SnMoS4 [P-6m2, #187], (0001) biaxial strain, ε = +2%; PET-OMat-S+D3(BJ) (machine-learned potential); average volume per atom 20 Å³ per atom
Zn2SSe [P3m1, #156], (0001) biaxial strain, ε = +1%; DFT (PBEsol); orientationally averaged effective hole mass (harmonic average) 0.332 m_0; strain energy per atom 1.259 meV/atom; average in-plane normal stress (+ tensile, − compressive) 1.391 GPa
InGa4AlP6 [R3, #146], (0001) biaxial strain, ε = -1%; DFT (PBEsol); low-frequency dielectric constant 12
ErRuNiSi2 [I-4m2, #119]; MACE-MPA-0 (machine-learned potential); average volume per atom 16 Å³ per atom
In4Ga2As3Sb3 [Amm2], +4.5% shear strain between [100] and [010]; DFT (PBEsol); density of states within about 0.4 eV of the Fermi energy 0.323 states/eV per atom; strain energy per atom 4.931 meV/atom; shear component of the stress tensor 1.484 GPa
In2TeSe [R3m, #160], at 8 gigapascals; r2SCAN+D3(BJ); computed band gap 0.6 eV
TiOS [P-4m2, #115]; GW (G₀W₀@PBEsol); computed minimum direct band gap 2.151 eV
IrPt [Pm-3m, #221]; DFT (PBEsol); average volume per atom 15 Å³ per atom
CoNiAl2 [P3m1]; MACE-MPA-0 (machine-learned potential); elastic stiffness constant C44 55.98 GPa
TlAlF4 [P4/mmm, #123]; PET-MAD-S 1.6 (machine-learned potential); structural energy difference relative to the I4/mcm form 4.40 meV/atom
C16 Zr2Rh; DFT (LDA); density of states within about 0.2 eV of the Fermi energy 1.381 states/eV per atom
Mg6CdZnO8 [P2/m, #10], (010) biaxial strain, ε = +1.5%; DFT (PBEsol); average volume per atom 10 Å³ per atom
CdSn5O6 [Cm, #8], at 10 gigapascals; r2SCAN+D3(BJ); average volume per atom 15 Å³ per atom
MoNi2Cu [P-6m2, #187]; PET-OMat-S (machine-learned potential) (remark: without LO-TO splitting); highest-frequency Γ mode without LO–TO splitting 274 cm^-1
SbB2N3 [C2/m, #12]; DFT (LDA); CBM effective mass 0.58 m_0
As2TaNb3Ge4Sb2 [I4mm]; WC; density of states within about 0.4 eV of the Fermi energy 0.288 states/eV per atom
AlCu [Pm-3m, #221]; DFT (PBEsol); formation energy from the elements -0.2 eV/atom; vs experiment: AlCu (C2/m): formation enthalpy -9.5 kcal/mol (298 K)
Sr2ZrVS6 [P-3m1, #164]; optB86b-vdW; density of states within about 0.2 eV of the Fermi energy 0.371 states/eV per atom; spin polarisation near the Fermi level 51.18 %; largest on-site spin moment 0.489 μB
HfZrTa2O8 [Pm]; MACE-MPA-0 (machine-learned potential); average volume per atom 11 Å³ per atom
ZrTiSe4 [P4/nbm, #125]; DFT (PBE); volumetric mass density 5.430 g/cm3; average nearest-neighbor distance ⟨d_NN⟩ 2.541 Å; unit-cell parameter a 6.626 Å; unit-cell edge length c 6.338 Å; mean first-shell distance ⟨R⟩ for the Se site 2.483 Å
Cd4PTe2Br [Pmm2]; PBE0@PBE; computed minimum direct band gap 1.577 eV
Mn2FeNi3 [Pmmm, #47], uniaxial [100] strain of -3%, laterally clamped; DFT (PBEsol); net spin moment 1.0 μB/atom
cubic BaTiO3 [Pm-3m], +3% biaxial strain in the (001) plane; DFT (PBEsol); CBM effective mass 0.61 m_0; vs experiment: unstrained BaTiO3 (P4mm): electron mass 6.5 m_e
HfGe [Fm-3m, #225]; optB86b-vdW; elastic stiffness constant C44 24.69 GPa; Poisson's ratio (Voigt–Reuss–Hill average) 0.315; isotropic aggregate V_P 4.242 km/s; transverse acoustic velocity v_T in polycrystalline form 2.206 km/s; elastic Debye temperature θ_D 271.3 K
GaAlN2 [Pmn21, #31]; DFT (PBE); unit-cell parameter a 3.172 Å; unit-cell edge length b 5.495 Å; unit-cell edge length c 5.136 Å; volumetric mass density 4.627 g/cm3; average nearest-neighbor distance ⟨d_NN⟩ 1.915 Å
TaGe2 [I4/mmm, #139], +3% [100] uniaxial strain; DFT (PBEsol); unit-cell edge length c 8.413 Å; volumetric mass density 11.22 g/cm3; average nearest-neighbor distance ⟨d_NN⟩ 2.756 Å; min. Ge–1NN distance 2.753 Å; maximum distance from Ge to its first-shell neighbors 2.830 Å; average lateral strain -0.830 %; vs experiment: unstrained TaGe2 (CrSi2 type, P6222): density 11.28 g/cm³ (pycnometric)
stannite Cu2ZnGeSe4 [I-42m], at 4 GPa; PBE0; computed minimum direct band gap 1.677 eV; vs experiment: Cu2ZnGeSe4 (I-4) at ambient pressure: band gap 1.38 eV (powder, diffuse reflectance)
NaInCl4 [P3m1, #156]; PBE+D3(BJ) (remark: without LO-TO splitting); highest-frequency Γ mode without LO–TO splitting 261 cm^-1
CdSiN2 [P-6m2, #187], at the lattice parameters of ZnSiN2; DFT (PBE); density of states within about 0.2 eV of the Fermi energy 0.429 states/eV per atom; average electron speed at the Fermi level 3.989 10⁵ m/s
Fe2CoNiB2 [Fmm2, #42], (001) biaxial strain, ε = +1.5%; DFT (LDA); maximum distance from Fe to its first-shell neighbors 2.657 Å; lattice strain perpendicular to the (001) planes -1.319 %
antiperovskite Mn3GaC; DFT (PBE); unit-cell parameter a 3.809 Å; volumetric mass density 7.408 g/cm3; average nearest-neighbor distance ⟨d_NN⟩ 2.062 Å; vs experiment: a = 3.894 Å (295 K)
PbMgS2 [P3m1, #156]; DFT (PBE); average volume per atom 29 Å³ per atom